{"compound": "Mn3Co3Pt2", "space_group": "P4mm", "system": "-1.2% uniaxial strain along [110]", "method": "GGA-PBE", "remark": "not the ground state", "a [angstrom]": 3.764, "c-axis lattice parameter [angstrom]": 7.507, "theoretical density [g/cm³]": 11.43, "mean nearest-neighbor separation [angstrom]": 2.571, "shortest Mn–neighbor distance in the first coordination shell [angstrom]": 2.599, "maximum distance from Mn to its first-shell neighbors [angstrom]": 2.819}
{"compound": "monoclinic MgZn2S3", "space_group": "#8", "system": "Imm2 order", "method": "r²SCAN", "a [angstrom]": 6.711, "cell length b [angstrom]": 11.62, "c-axis lattice parameter [angstrom]": 3.866, "theoretical density [g/cm³]": 3.388, "mean nearest-neighbor separation [angstrom]": 2.350}
{"compound": "trigonal GeBi2Sb2Se7", "space_group": "#156", "system": "-1% biaxial strain in the (0001) plane", "method": "rVV10", "a [angstrom]": 4.118, "c-axis lattice parameter [angstrom]": 22.77, "theoretical density [g/cm³]": 6.390, "mean nearest-neighbor separation [angstrom]": 2.885, "shortest Sb–neighbor distance in the first coordination shell [angstrom]": 2.845, "maximum distance from Sb to its first-shell neighbors [angstrom]": 3.065}
{"compound": "Li9Sn4", "space_group": "P63/mmc", "system": "+1.6% biaxial strain in the (0001) plane", "method": "GGA-PBE", "a [angstrom]": 4.821, "c-axis lattice parameter [angstrom]": 25.62, "theoretical density [g/cm³]": 3.460, "mean nearest-neighbor separation [angstrom]": 2.823, "shortest Sn–neighbor distance in the first coordination shell [angstrom]": 2.694, "maximum distance from Sn to its first-shell neighbors [angstrom]": 3.391}
{"compound": "trigonal Mg2Br3I", "space_group": "#156", "system": "at 3 GPa", "method": "PBE+D3(BJ)", "a [angstrom]": 3.808, "c-axis lattice parameter [angstrom]": 12.04, "theoretical density [g/cm³]": 4.560, "mean nearest-neighbor separation [angstrom]": 2.674, "shortest Mg–neighbor distance in the first coordination shell [angstrom]": 2.644, "maximum distance from Mg to its first-shell neighbors [angstrom]": 2.814}
{"compound": "Ba2TiSnO6", "space_group": "P4/mmm", "system": "-2.25% biaxial strain in the (110) plane", "method": "GGA-PBEsol", "a [angstrom]": 4.051, "c-axis lattice parameter [angstrom]": 7.915, "theoretical density [g/cm³]": 6.871, "mean nearest-neighbor separation [angstrom]": 2.144, "shortest Ti–neighbor distance in the first coordination shell [angstrom]": 1.907, "maximum distance from Ti to its first-shell neighbors [angstrom]": 2.026}
{"compound": "TaNbAl6", "space_group": "Cmmm", "system": "-1.5% biaxial strain in the (010) plane", "method": "GGA-PBEsol", "a [angstrom]": 5.330, "cell length b [angstrom]": 8.582, "c-axis lattice parameter [angstrom]": 5.329, "theoretical density [g/cm³]": 5.937, "mean nearest-neighbor separation [angstrom]": 2.664, "shortest Al–neighbor distance in the first coordination shell [angstrom]": 2.663}
{"compound": "LiAgNi2O4", "space_group": "P63/mmc", "method": "PBE+U", "a [angstrom]": 2.991, "c-axis lattice parameter [angstrom]": 23.44}
{"compound": "Sn2SSe", "space_group": "Pmn21", "system": "at 6 GPa", "method": "rVV10", "a [angstrom]": 4.076, "cell length b [angstrom]": 11.18, "c-axis lattice parameter [angstrom]": 4.212, "theoretical density [g/cm³]": 6.032, "mean nearest-neighbor separation [angstrom]": 2.698, "shortest Se–neighbor distance in the first coordination shell [angstrom]": 2.778}
{"compound": "trigonal Sc2AlN3", "space_group": "#164", "method": "GGA-PBEsol", "a [angstrom]": 3.078, "c-axis lattice parameter [angstrom]": 7.485, "theoretical density [g/cm³]": 4.296, "mean nearest-neighbor separation [angstrom]": 2.155, "shortest Al–neighbor distance in the first coordination shell [angstrom]": 2.103, "maximum distance from Al to its first-shell neighbors [angstrom]": 2.103}
{"compound": "LaZn2", "space_group": "Imma", "method": "r²SCAN", "a [angstrom]": 4.674, "cell length b [angstrom]": 7.622, "c-axis lattice parameter [angstrom]": 7.432, "theoretical density [g/cm³]": 6.765, "mean nearest-neighbor separation [angstrom]": 2.794, "experiment": "a = 4.677, b = 7.615, c = 7.749 Å (diffraction, on the paper's own axes)"}
{"compound": "orthorhombic NaLaZr2O6", "space_group": "#25", "method": "GGA-PBE", "a [angstrom]": 4.110, "cell length b [angstrom]": 8.325, "c-axis lattice parameter [angstrom]": 4.200, "theoretical density [g/cm³]": 5.088, "mean nearest-neighbor separation [angstrom]": 2.140, "shortest La–neighbor distance in the first coordination shell [angstrom]": 2.476}
{"compound": "AuIn", "space_group": "Cmmm", "method": "GGA-PBE", "a [angstrom]": 4.763, "cell length b [angstrom]": 5.743, "c-axis lattice parameter [angstrom]": 3.176, "theoretical density [g/cm³]": 11.92, "mean nearest-neighbor separation [angstrom]": 2.862, "shortest Au–neighbor distance in the first coordination shell [angstrom]": 2.862}
{"compound": "rutile SnO2", "system": "-3% uniaxial strain along [001]", "method": "GGA-PBEsol", "a [angstrom]": 4.827, "c-axis lattice parameter [angstrom]": 3.120, "theoretical density [g/cm³]": 6.886, "mean nearest-neighbor separation [angstrom]": 2.050, "shortest O–neighbor distance in the first coordination shell [angstrom]": 2.050, "maximum distance from O to its first-shell neighbors [angstrom]": 2.083, "experiment": "unstrained SnO2 (P42/mnm): a = 4.72, c = 3.17 Å; unstrained SnO2 (cassiterite, P42/mnm): density 6.99 g/cm³ (pure material)"}
{"compound": "orthorhombic InS", "space_group": "Pnnm", "system": "at 3 GPa", "method": "GGA-PBEsol", "a [angstrom]": 4.046, "cell length b [angstrom]": 10.75, "c-axis lattice parameter [angstrom]": 3.910, "theoretical density [g/cm³]": 5.735, "mean nearest-neighbor separation [angstrom]": 2.504, "shortest In–neighbor distance in the first coordination shell [angstrom]": 2.504, "experiment": "InS (Pnnm) at ambient pressure: density 5.18 g/cm³; InS (orthorhombic, Pnnm): a = 4.451, b = 10.65, c = 3.946 Å (single crystal, 275 K, single-crystal X-ray diffraction, on the paper's own axes)"}
{"compound": "monoclinic SrFe2Bi2", "space_group": "#6", "method": "GGA-PBE", "a [angstrom]": 4.983, "cell length b [angstrom]": 4.475, "c-axis lattice parameter [angstrom]": 11.21, "lattice angle β of the conventional cell [degrees]": 93.10}
{"compound": "orthorhombic Cd2Hg3Se2Te3", "space_group": "#44", "system": "-3% biaxial strain in the (001) plane", "method": "GGA-PBEsol", "a [angstrom]": 4.373, "cell length b [angstrom]": 4.374, "c-axis lattice parameter [angstrom]": 32.91, "theoretical density [g/cm³]": 7.215, "mean nearest-neighbor separation [angstrom]": 2.710, "shortest Se–neighbor distance in the first coordination shell [angstrom]": 2.648}
{"compound": "orthorhombic NbTi3Si4", "space_group": "#47", "system": "+0.75% biaxial strain in the (100) plane", "method": "GGA-PBE", "a [angstrom]": 3.561, "cell length b [angstrom]": 4.438, "c-axis lattice parameter [angstrom]": 7.639, "theoretical density [g/cm³]": 4.798, "mean nearest-neighbor separation [angstrom]": 2.603, "shortest Si–neighbor distance in the first coordination shell [angstrom]": 2.586}
{"compound": "hexagonal CdTe", "system": "started as wurtzite", "method": "r²SCAN", "a [angstrom]": 4.632, "c-axis lattice parameter [angstrom]": 7.597, "theoretical density [g/cm³]": 5.647, "mean nearest-neighbor separation [angstrom]": 2.839, "minimum pair distance r_min around Cd sites [angstrom]": 2.839, "experiment": "a = 4.57, c = 7.47 Å (wurtzite, 298 K), density 5.9 g/cm³ (wurtzite, 300 K)"}
{"compound": "TiNiAl2", "space_group": "I4/mmm", "system": "+4.5% uniaxial strain along [001]", "method": "GGA-PBE", "a [angstrom]": 4.232, "c-axis lattice parameter [angstrom]": 6.364, "theoretical density [g/cm³]": 4.677, "mean nearest-neighbor separation [angstrom]": 2.647, "shortest Ti–neighbor distance in the first coordination shell [angstrom]": 2.647, "maximum distance from Ti to its first-shell neighbors [angstrom]": 2.647}
{"compound": "KNaGa2Te4", "space_group": "I422", "method": "GGA-PBEsol", "a [angstrom]": 8.284, "c-axis lattice parameter [angstrom]": 6.839, "theoretical density [g/cm³]": 5.038, "mean nearest-neighbor separation [angstrom]": 2.844, "shortest Ga–neighbor distance in the first coordination shell [angstrom]": 2.652, "maximum distance from Ga to its first-shell neighbors [angstrom]": 2.652}
{"compound": "hexagonal W2MoReS8", "space_group": "#187", "system": "+1% biaxial strain in the (0001) plane", "method": "PBE+D3(BJ)", "a [angstrom]": 3.180, "c-axis lattice parameter [angstrom]": 23.95, "theoretical density [g/cm³]": 7.174, "mean nearest-neighbor separation [angstrom]": 2.406, "shortest S–neighbor distance in the first coordination shell [angstrom]": 2.390, "maximum distance from S to its first-shell neighbors [angstrom]": 2.414}
{"compound": "CdZnAl4O8", "space_group": "Cm", "method": "GGA-PBEsol", "a [angstrom]": 17.52, "cell length b [angstrom]": 3.077, "c-axis lattice parameter [angstrom]": 5.354, "theoretical density [g/cm³]": 4.785, "mean nearest-neighbor separation [angstrom]": 1.912, "lattice angle β of the conventional cell [degrees]": 95.75}
{"compound": "Li4MoFe3P4", "space_group": "Amm2", "method": "GGA-PBE", "a [angstrom]": 3.679, "cell length b [angstrom]": 7.499, "c-axis lattice parameter [angstrom]": 12.27, "theoretical density [g/cm³]": 4.072, "mean nearest-neighbor separation [angstrom]": 2.383, "shortest P–neighbor distance in the first coordination shell [angstrom]": 2.225}
{"compound": "monoclinic Pd3NiGe2Si2", "space_group": "#6", "method": "GGA-PBE", "a [angstrom]": 5.597, "cell length b [angstrom]": 3.514, "c-axis lattice parameter [angstrom]": 6.169, "theoretical density [g/cm³]": 7.929, "mean nearest-neighbor separation [angstrom]": 2.427, "lattice angle β of the conventional cell [degrees]": 90.01}
{"compound": "Zn3InGaO6", "space_group": "R3m", "method": "GGA-PBEsol", "a [angstrom]": 3.289, "c-axis lattice parameter [angstrom]": 41.37, "theoretical density [g/cm³]": 6.125, "mean nearest-neighbor separation [angstrom]": 1.971, "shortest Zn–neighbor distance in the first coordination shell [angstrom]": 1.950, "maximum distance from Zn to its first-shell neighbors [angstrom]": 1.994}
{"compound": "orthorhombic Pb2SbVO6", "space_group": "#25", "system": "-1% uniaxial strain along [010]", "method": "GGA-PBEsol", "a [angstrom]": 4.060, "cell length b [angstrom]": 7.902, "c-axis lattice parameter [angstrom]": 4.115, "theoretical density [g/cm³]": 8.593, "mean nearest-neighbor separation [angstrom]": 2.035, "shortest O–neighbor distance in the first coordination shell [angstrom]": 1.753}
{"compound": "triclinic Gd3Co2Sn7", "space_group": "#2", "method": "PBE+U", "a [angstrom]": 4.531, "cell length b [angstrom]": 4.564, "c-axis lattice parameter [angstrom]": 13.87}
{"compound": "orthorhombic CoPtPdZn", "space_group": "#25", "system": "+1% biaxial strain in the (100) plane", "method": "GGA-PBE", "a [angstrom]": 2.765, "cell length b [angstrom]": 3.654, "c-axis lattice parameter [angstrom]": 5.628, "theoretical density [g/cm³]": 12.43, "mean nearest-neighbor separation [angstrom]": 2.660, "shortest Pd–neighbor distance in the first coordination shell [angstrom]": 2.685}
{"compound": "MoSeTe", "space_group": "Pm", "system": "+1% uniaxial strain along [001]", "method": "rev-vdW-DF2", "a [angstrom]": 5.906, "cell length b [angstrom]": 3.415, "c-axis lattice parameter [angstrom]": 13.79, "theoretical density [g/cm³]": 7.224, "mean nearest-neighbor separation [angstrom]": 2.606, "shortest Se–neighbor distance in the first coordination shell [angstrom]": 2.538}
{"compound": "BaFeCoAs2", "space_group": "I-4m2", "system": "+1% biaxial strain in the (001) plane", "method": "GGA-PBE", "a [angstrom]": 3.961, "c-axis lattice parameter [angstrom]": 12.77, "theoretical density [g/cm³]": 6.665, "mean nearest-neighbor separation [angstrom]": 2.549, "shortest Fe–neighbor distance in the first coordination shell [angstrom]": 2.332, "maximum distance from Fe to its first-shell neighbors [angstrom]": 2.332}
{"compound": "tetragonal SnSi4Ge5", "space_group": "#119", "system": "-3.6% biaxial strain in the (001) plane", "method": "GGA-PBE", "a [angstrom]": 3.896, "c-axis lattice parameter [angstrom]": 29.36, "theoretical density [g/cm³]": 4.428, "mean nearest-neighbor separation [angstrom]": 2.420, "shortest Ge–neighbor distance in the first coordination shell [angstrom]": 2.394, "maximum distance from Ge to its first-shell neighbors [angstrom]": 2.589}